Calculated properties

| crystal | symmetry | case | method | remark | highest phonon wavenumber at q = 0 (without LO–TO splitting) [cm^-1] | experimental value |
|---|---|---|---|---|---|---|
| beryllium telluride (BeTe) | P4_2/mnm, #136 | - | r2SCAN+D4 | without LO-TO splitting | 510 | BeTe (F-43m): highest zone-centre phonon = 461 cm⁻¹ (film, Raman scattering) |
| KB2NbO6 | R-3, #148 | - | SevenNet-l3i5 (machine-learned potential) | without LO-TO splitting | 1174 | - |
| Ag4Pd4Ge | I4/mmm | - | r2SCAN meta-GGA | without LO-TO splitting | 188 | - |
| Sr2Cu2SSeF2 | P4mm, #99 | - | r2SCAN meta-GGA | without LO-TO splitting | 317 | - |
| Ga2Sb4N3As3 | Pmm2, #25 | - | DFT (PBEsol) | without LO-TO splitting | 457 | - |
| tin selenide (SnSe) | Fmm2, #42 | at 3 GPa | r2SCAN+rVV10 | without LO-TO splitting | 165 | - |
| calcium palladium oxide (CaPdO3) | R-3, #148 | - | DFT (PBEsol) | without LO-TO splitting | 639 | - |
| NbTi3N4 | Pmmm | - | GFN1-xTB (tight binding) | without LO-TO splitting | 486 | - |
| VO2(R) | - | at 4.5 GPa | MACE-MPA-0 (machine-learned potential) | without LO-TO splitting | 721 | VO2 (low-temperature phase, P21/c) at ambient pressure: highest zone-centre phonon = 710 cm⁻¹ (infrared-active, E perpendicular to a_m, infrared spectroscopy) |
| Ga5As3Sb2 | Imm2, #44 | - | DFT (PBEsol) | without LO-TO splitting | 256 | - |
| beryllium cadmium zinc telluride (Be2CdZnTe4) | P3m1, #156 | - | HSE06 hybrid DFT | without LO-TO splitting | 487 | - |
| silver gallium telluride (AgGaTe2) | I-42d, #122 | +3.6% shear strain between [100] and [001] | r2SCAN meta-GGA | without LO-TO splitting | 202 | - |
| lutetium gallium carbide (Lu3GaC) | Pm-3m, #221 | - | DFT (PBEsol) | without LO-TO splitting | 391 | - |
| antifluorite Li2Te | - | -1.5% biaxial strain in the (001) plane, other dimensions held | DFT (PBEsol) | without LO-TO splitting | 321 | - |
| InAl3PSb3 | R3m, #160 | - | PET-MAD-S 1.6 (machine-learned potential) | without LO-TO splitting | 413 | - |
| Sc-Ni-Au compound ScNi4Au | F-43m, #216 | +1.2% uniaxial strain along [111] | r2SCAN meta-GGA | without LO-TO splitting | 356 | - |
| hafnium titanium oxide (Hf3TiO8) | Immm, #71 | - | r2SCAN meta-GGA | without LO-TO splitting | 809 | - |
| hafnium niobium fluoride (HfNbF6) | Fm-3m, #225 | - | r2SCAN meta-GGA | doubtful: a missing or small moment may come from starting with too little spin, or none; without LO-TO splitting | 540 | - |
| Ni3C | R-3c | +1% biaxial strain in the (10-10) plane | r2SCAN meta-GGA | without LO-TO splitting | 684 | - |
| molybdenum niobium tantalum carbide (MoNb2TaC4) | Pmmm, #47 | - | PET-MAD-S 1.6 (machine-learned potential) | without LO-TO splitting | 624 | - |
| Ba-Ni compound BaNi3 | R-3m, #166 | - | PET-OMat-S (machine-learned potential) | without LO-TO splitting | 255 | - |
| Hg6STe5 | C222 | - | Stillinger-Weber (force field) | without LO-TO splitting | 321 | - |
| In2GaAsSb2 | P3m1, #156 | +1.5% biaxial strain in the (0001) plane | DFT (PBEsol) | without LO-TO splitting | 208 | - |
| scandium titanium indium carbide (ScTi2InC) | P4/mmm, #123 | - | r2SCAN meta-GGA | without LO-TO splitting | 620 | - |